Simulation summary

With HISS, we obtain for monoclinic Cu<sub>2</sub>CdPbSTe<sub>3</sub> in #8 (remark: doubtful) a calculated minimum direct band gap of 0.477 eV.
Calculations on monoclinic SiO<sub>2</sub> (silicon dioxide) in #5 (-2.4% equibiaxial strain in (010)) with GGA-PBEsol yield a lowest optical phonon frequency at Γ (imaginary shown as negative) of 39.49 cm-1.
With HSEsol, we obtain for RbIr2As2 in I4/mmm a calculated bandgap of 0.0 eV.
Calculations on CaBi2O4 in R-3m with rVV10 yield a formation energy per atom of -1.8 eV/atom.
With r²SCAN, we obtain for tetragonal SnPb<sub>2</sub>CGe<sub>2</sub> in #119 a formation energy per atom of 0.7 eV/atom.
As measured, NiMn (Pm-3m) has a volume of 13.23 Å³/atom (diffraction). With GGA-PBEsol, we obtain for B2 NiMn a cell volume per atom of 12 Å³ per atom.
With vdW-DF3-opt1, we obtain for Sr2Ir2GaSn in P4mm a cell volume per atom of 24 Å³ per atom.
With GFN1-xTB (tight binding), we obtain for rhombohedral In<sub>3</sub>Al<sub>4</sub>P<sub>7</sub> in #160 (uniaxial strain ε = +3.6% along [1-100]) a cell volume per atom of 24 Å³ per atom.
With MS1, we obtain for CaTi2Au3 in P4/mmm a N(E) within ~0.2 eV of E<sub>F</sub> of 0.749 states/eV per atom, a spin polarization P close to the Fermi level of 19.92 % and a largest local spin magnetic moment μ<sub>spin</sub> of 0.712 μB.
Calculations on Y4PAsBi2 in P2/m with r²SCAN yield a density ρ of 6.662 g/cm^3, a mean nearest-neighbor separation of 2.958 angstrom, a unit-cell parameter a of 7.328 angstrom, a b lattice parameter of 4.234 angstrom, a cell length c of 7.477 angstrom and a β angle of the conventional unit cell of 109.1 deg.
With PBEsol+DMFT, we obtain for triclinic PdS<sub>2</sub>Cl<sub>6</sub> in #2 (P = 1 GPa) a calculated bandgap of 1.9 eV.
With HSE06, we obtain for Y3NiLi2Al3 in P-62m (on the lattice of Y3NiZn2Al3) (remark: doubtful: a missing or small moment may come from starting with too little spin, or none) a N(E) within ~0.2 eV of E<sub>F</sub> of 0.703 states/eV per atom.